DFT results

crystal; symmetry; system; theory; average volume per atom [Å^3/atom]; expt.
Na2VAlO4; C2/m, #12; spins alternating (110) planes; PBE; 10.2; -
Fe3Co4; R-3m; +0.8% uniaxial strain along [11-20]; MEAM (force field); 11.5; -
TiW; Cmme, #67; -; EAM (force field); 16.7; -
novgorodovaite (CaCH2O3Cl); -; -0.5% biaxial strain in the (001) plane; r²SCAN; 11.7; unstrained CaCH2O3Cl (C2/m): volume 11.88 Å³/atom (diffraction)